Calculated properties

When the (010) surface of ZrSSe [Pnma] (5.8 Å film) is calculated with PET-MAD-S 1.6 (machine-learned potential), the surface energy is 1.00 J/m².

We ran HSE06+D3 on monoclinic Ti2PtS4Se2 [Cm] and found that its mean distance from Ti to its 6 nearest neighbours is 2.470 Å.

We ran PBEsol on orthorhombic ordered SrSn0.75Si0.125Ge0.125 [Fmm2] and found that its computed band gap is 0.00 eV.

We ran PBEsol on substitutional Rh on the Cu site in chalcopyrite copper gallium diselenide (substituted fraction x = 1/8) (remark: doubtful: the moment doesn't fit the electron count, so bands are partly filled on this k-mesh) and found that its net spin moment of the cell is 0.737 μB and its largest spin moment on one atom is 0.335 μB.

We ran PBEsol on substitutional Li on the Zn site (site 2 of 2) in monoclinic ordered Hg0.5Zn0.5Te [P2] (substituted fraction x = 1/6) and found that its substitution energy is -0.29 eV.

When the (0001) trigonal intermetallic Ca2Pd6Sn surface [P-3m1] (d_slab = 17.9 Å) is calculated with r²SCAN+D3(BJ)+SOC, the work function is 4.51 eV.

When Ti2AlN MAX phase is calculated with AM05, the density of states within about 0.4 eV of the Fermi level is 0.439 states/eV per atom.

When neutral interstitial H in orthorhombic distrontium silicide [Pnma] (Sr-rich case, periodic cell with 24 atoms) is calculated with rev-vdW-DF2, the formation energy is 0.15 eV.

We ran r²SCAN-L on cubic Sc6In2N (scandium indium nitride) [Fm-3m] and found that its density of states within about 0.2 eV of the Fermi level is 1.014 states/eV per atom.

When monoclinic ordered Mg0.4Cd0.3Hg0.3S0.2Se0.8 [Pm] is calculated with M06-SX, the onset of strong absorption (10 per μm) is 2.821 eV, the reflectance at 589 nm is 21.40 %, the refractive index at 589 nm is 2.701, the extinction coefficient at 589 nm is 0.222, the refractive index at 193 nm is 2.519 and the extinction coefficient at 193 nm is 1.368.

We ran mBEEF on a neutral Ca vacancy in orthorhombic intermetallic CaMg2Pt [Pnma] (32-atom supercell, elemental reference states) (remark: doubtful: it includes the strain energy of another functional's geometry) and found that its formation energy is 2.20 eV.

When HfTiI6 [P-31m] is calculated with r²SCAN+rVV10 (remark: doubtful: the cells may differ in a second way, such as a distortion that only some of them made, so their differences needn't come from the stated change), the density of states within about 0.4 eV of the Fermi level is 0.430 states/eV per atom, the spin polarisation near the Fermi level is 63.29 % and the largest spin moment on one atom is 1.027 μB.

We ran r²SCAN+D3(BJ) on substitutional La on the Y site (site 2 of 2) in tetragonal Y2GeMoO8 [I-4] (doped with 10% lanthanum) and found that its computed widest gap near the Fermi level is 2.711 eV and its computed gap between filled and empty levels is 2.711 eV.

When neutral interstitial F in tetragonal Na5HCl4 [I4/mmm] (supercell size: 30 atoms) is calculated with PBEsol, the net spin moment of the cell is 1 μB and the largest spin moment on one atom is 0.240 μB.

We ran r²SCAN on cubic intermetallic TiFeCoIn [F-43m] and found that its volume is 13.6 Å³ per atom.

We ran r²SCAN+rVV10 on substitutional Co on the Pt site in rhombohedral PtN2O2 [R-3m] (substituted fraction x = 1/7) and found that its net spin moment of the cell is 5 μB and its largest spin moment on one atom is 3.068 μB.

We ran SCAN+rVV10 on the (001) orthorhombic magnesium orthosilicate surface [Fddd] (d_slab = 13.5 Å) and found that its computed band gap is 4.02 eV. Measurements on bulk Mg2SiO4 (forsterite, Pnma) find a band gap of 8.4 eV (single crystal).

We ran r²SCAN on a neutral Al vacancy (site 1 of 2) in Ti5Cu3Al2 [P3m1] (40-atom cell) and found that its mean outward shift of the defect site's first shell of neighbours is -0.011 Å and its largest shift of a host atom is 0.113 Å.

When a neutral native Mg interstitial in rhombohedral intermetallic Ba2Mg3Al [R-3m] (supercell size: 24 atoms) is calculated with r²SCAN, the density of states within about 0.4 eV of the Fermi level is 0.663 states/eV per atom.

When the (001) orthorhombic intermetallic Ti5Ni6Al surface [Immm] (d_slab = 6.0 Å) is calculated with PBEsol, the work function is 3.93 eV.

We ran PBEsol on the (100) perovskite manganese titanate surface (d_slab = 10.6 Å) (remark: not the ground state) and found that its electron affinity is 3.65 eV.

When substitutional P on the C site (site 4 of 4) in orthorhombic ordered TiTa0.5Nb0.5C2 [Pmm2] (substituted fraction x = 1/16) is calculated with mBEEF, the density of states within about 0.4 eV of the Fermi level is 0.303 states/eV per atom.

We ran HSE06 on orthorhombic ordered Ga0.4Al0.6N [Imm2] and found that its computed widest gap near the Fermi level is 4.400 eV and its computed gap between filled and empty levels is 4.400 eV. Measurements on Ga0.4Al0.6N (alloy, wurtzite, P63mc) find a band gap of 4.72 eV (film, 295 K, optical transmission).

We ran PBEsol on substitutional Pt on the Cu site (site 1 of 2) in tetragonal intermetallic NiCu6Zn [P4/mmm] (substituted fraction x = 1/24) and found that its density of states within about 0.4 eV of the Fermi level is 0.396 states/eV per atom.